Benchmark for Sr3Rh8B6 (Fmmm)

Volume
- measured: 13.92 Å³/atom (diffraction)
- calculated, DFT-r2SCAN: 13.97 Å³/atom

Superconducting temperature
- measured: 3.4 K
- calculated, DFT-r2SCAN: 0 K

Band gap
- measured: 0 eV (a metal, no gap)
- calculated, DFT-r2SCAN: 0.00 eV